{"formula": "In3AlP4", "sg": "Cm", "case": "-1.6% uniaxial strain along [001]", "xc": "vdW-DF-cx", "calculated E_g^dir [eV]": 1.062, "observed": "In3AlP4 (alloy, P63mc): band gap = 2.05 eV (nanostructure, 300 K, cathodoluminescence)"}
{"formula": "CoNi3Si8", "sg": "C2/m", "case": "+1% (100) biaxial strain", "xc": "GGA-PBEsol", "lattice parameter along the a axis [Å]": 12.49, "lattice constant b [Å]": 3.831, "lattice constant c [Å]": 6.611, "calculated density [g/cm³]": 4.904, "average nearest-neighbour interatomic distance [Å]": 2.308, "shortest center-to-vertex distance in the Ni coordination polyhedron [Å]": 2.301}
{"formula": "Sn2ZrTiO6", "sg": "P4/mmm", "case": "12 GPa", "xc": "GGA-PBEsol", "lattice parameter along the a axis [Å]": 3.959, "lattice constant c [Å]": 7.838, "calculated density [g/cm³]": 6.386, "average nearest-neighbour interatomic distance [Å]": 2.091, "shortest center-to-vertex distance in the Ti coordination polyhedron [Å]": 1.864, "distance from titanium to the furthest atom in its first coordination sphere [Å]": 1.980}
{"formula": "Sc2InAl2N5", "sg": "R-3m", "xc": "GGA-PBEsol", "elastic stiffness coefficient c13 [GPa]": 95.84, "elastic stiffness coefficient c33 [GPa]": 479.5, "elastic stiffness coefficient c44 [GPa]": 137.1, "ν_VRH": 0.225, "polycrystalline longitudinal elastic wave velocity v_l [km s⁻¹]": 8.898, "polycrystalline transverse sound velocity [km s⁻¹]": 5.299}
{"formula": "GaAlN2", "sg": "Pm", "case": "-2.4% (010) biaxial strain", "xc": "GGA-PBEsol", "orientationally averaged effective hole mass (harmonic average) [m_e]": 0.634, "E_strained − E_unstrained [meV atom⁻¹]": 15.56, "average in-plane normal stress (+ tensile, − compressive) [GPa]": -9.383}
{"formula": "K2MoCl6", "sg": "Fm-3m", "xc": "GGA-PBEsol", "calculated density [g/cm³]": 2.791, "average nearest-neighbour interatomic distance [Å]": 2.604, "lattice parameter along the a axis [Å]": 9.728, "avg. NN distance at the Mo site (6 neighbors) [Å]": 2.365, "observed": "a = 9.85 Å (K2PtCl6 type)"}
{"formula": "Sr2ScTaO6", "sg": "Pmm2", "xc": "MACE-MPA-0 (machine-learned potential)", "atomic volume [Å³/atom]": 13.8}
{"formula": "Cs4TiGeCl12", "sg": "R-3m", "case": "at 2 GPa", "xc": "GGA-PBE", "remark": "doubtful", "orientationally averaged effective hole mass (harmonic average) [m_e]": 1.777}
{"formula": "chalcopyrite InGaP2", "sg": "I-42d", "case": "+1.5% biaxial strain in the (001) plane", "xc": "GGA-PBEsol", "E_strained − E_unstrained [meV atom⁻¹]": 3.326, "average in-plane normal stress (+ tensile, − compressive) [GPa]": 1.594}
{"formula": "BaSrRu2O6", "sg": "Imm2", "xc": "HSE", "calculated band-gap energy [eV]": 0.00}
{"formula": "WMoO6", "sg": "P4/mmm", "xc": "HSE", "calculated band-gap energy [eV]": 1.15}
{"formula": "rock-salt AgCl", "sg": "Fm-3m", "case": "+1.6% biaxial strain in the (111) plane", "xc": "GGA-PBEsol", "atomic volume [Å³/atom]": 20.3, "observed": "unstrained AgCl (Fm-3m): volume = 21.33 Å³/atom (diffraction)"}